First-principles data

LAK gives NbO5V [Cc] (uniaxial strain ∥ [010]: +2%) (remark: doubtful) an average electron effective mass of 1.96 mₑ.
revTPSS predicts that AuHfNi2Zr [Cmmm] (+1% isotropic strain within the (001) plane) (remark: doubtful) has a D(E) averaged from about 0.2 eV below to about 0.2 eV above EF of 0.597 states/eV per atom.
HSE06 gives Mg7NiO8 [P4/mmm] a computed energy band gap of 3.53 eV.
r2SCAN gives HfZr3Si8 [Pm] a density ρ of 5.640 g/cm^3 and a ⟨dNN⟩ of 2.566 Å.
OFR2 predicts that CoNi2PtSi4 [Pmm2] has a computed energy band gap of 0.00 eV.
RPA@r2SCAN predicts that dicesium pentasulfide [C2/m] has a ΔEf of -0.73 eV per atom.
PBEsol predicts that Ag2Cs3I [P4/mmm] has a C33 of 14.81 GPa, a C44 of 7.48 GPa, a polycrystalline Poisson's ratio ν (Hill average) of 0.237, an aggregate compressional wave velocity VP of 1.987 km s⁻¹, a transverse wave speed cT in a polycrystalline solid of 1.167 km s⁻¹ and a Debye temperature derived from elastic moduli of 110.2 K.
r2SCAN predicts that Au2MoNb2 [I4/mmm] has a D(E) averaged from about 0.2 eV below to about 0.2 eV above EF of 0.524 states/eV per atom, a GH of 70.22 GPa, a VRH-averaged elastic modulus E of 189.0 GPa, a C11 of 290.3 GPa, a C12 of 175.2 GPa and a C13 of 156.2 GPa.
GW (G0W0 from HSE06) predicts that Pb2Mg2SSe3 [P3m1] has a computed energy band gap of 2.10 eV.
PET-OMAD-S (machine-learned potential) predicts that Au2BaHfTe4 [I222] (remark: without LO-TO splitting) has a highest phonon wavenumber at q = 0 (without LO–TO splitting) of 189 cm-1.
SevenNet-l3i5 (machine-learned potential) gives As3Ga4In3Sb4 [R3m] a volume of 29.9 Å³/atom.
PET-OMat-S (machine-learned potential) predicts that Hf2Pd9Pt3Sc2 [I4/mmm] has a volume of 16.1 Å³/atom.
LDA gives Ba2CaSb2 [P-3m1] (remark: without LO-TO splitting) a highest phonon wavenumber at q = 0 (without LO–TO splitting) of 132 cm-1.
HSE06 gives a two-dimensional crystal of AsCrS4 a largest single-site spin moment (m_max) of 2.819 Bohr magnetons.
HSE06+D3 predicts that C4H6O2S2 [P-1] (external pressure of 3 GPa) has a longest O–neighbour distance in the first coordination sphere of 1.232 Å and a volume change of -15.06 %.
HSE06 predicts that AlCrF6 [R-3] has a largest single-site spin moment (m_max) of 2.854 Bohr magnetons.
MACE-MPA-0 (machine-learned potential) predicts that Ge4NiPt [P2_12_12] has a ΔEf of -0.25 eV per atom.
TPSS predicts that Co2NiCu3 [P3m1] has a net magnetic moment μ of 0.64 μB/atom.
MS-B86bl gives HfSnZnN [Cmcm] (remark: doubtful: it includes the strain energy of another functional's geometry) a ΔEf of -0.23 eV per atom.
r2SCANh predicts that Sr2TiPtO6 [P4/mbm] has a computed energy band gap of 1.62 eV.
HSE06 predicts that C2HfSi [R3m] (uniaxial strain ∥ [0001]: +1.5%) has a computed energy band gap of 1.32 eV.
HISS predicts that Sc4AsTeSe3 [P1] (P1 order) has a D(E) averaged from about 0.4 eV below to about 0.4 eV above EF of 0.271 states/eV per atom.
LDA predicts that mercuric sulfide [R3m] has a volume of 24.9 Å³/atom. Experimentally, HgS (F-43m) has a volume of 25.05 Å³/atom (diffraction).
HSE06 gives monoclinic Cu2GeS3 [Cc] (-1% biaxial strain in the (100) plane) a computed smallest direct gap of 1.516 eV. In experiments on unstrained Cu2GeS3 (Cc), the band gap is 1.65 eV (powder, 295 K, quantum-efficiency edge).
HSE06 predicts that Be2Cd2SSe4Zn [Cm] (P1-ordered, unlike-pair fraction 50%) has a volume of 21.9 Å³/atom.
r2SCAN gives F8GeSr2 [C2/m] a volume of 14.8 Å³/atom.
PBEsol predicts that Co4Fe11MnNi2Pd2 [I4mm] (at the lattice parameters of MnFe11Pt4Pd2Ni2) has a D(E) averaged from about 0.4 eV below to about 0.4 eV above EF of 1.018 states/eV per atom, a spin polarisation in the vicinity of the Fermi level of -36.34 % and a largest single-site spin moment (m_max) of 2.956 Bohr magnetons.
LDA predicts that Hf3Sn2 [P4/mbm] has a D(E) averaged from about 0.2 eV below to about 0.2 eV above EF of 0.769 states/eV per atom.
PET-OMAD-S (machine-learned potential) predicts that HgIn2Pt3 [P4/mmm] (+4.5% isotropic strain within the (001) plane) has a strain energy of 3.874 meV per atom and a mean in-plane stress (negative in compression) of 0.443 GPa.
r2SCAN gives Cl6CrMgRb [P312] (alternating spin-up and spin-down (10-10) planes) a net magnetic moment μ of 0.00 μB/atom.
HSEsol predicts that Hf4CrC2N3 [I4mm] (remark: not the ground state; doubtful) has a volume of 11.3 Å³/atom.
MACE-MPA-0 (machine-learned potential) gives Mn2HfWO8 [Cmmm] a B0 of 165 GPa.